Simulation summary

Q: What does DFT (r2SCAN) give for AlAsO4 (I-4)?
A: The volume per atom is 16.3 A^3/atom.
In experiments on AlAsO4 (P3121), the volume is 13.68 Å³/atom (diffraction).

Task: estimate the PET-OMAD-S (machine-learned potential) result for hexagonal niobium monophosphide (NbP) (P-6m2).
Answer: volume per atom 15.5 A^3/atom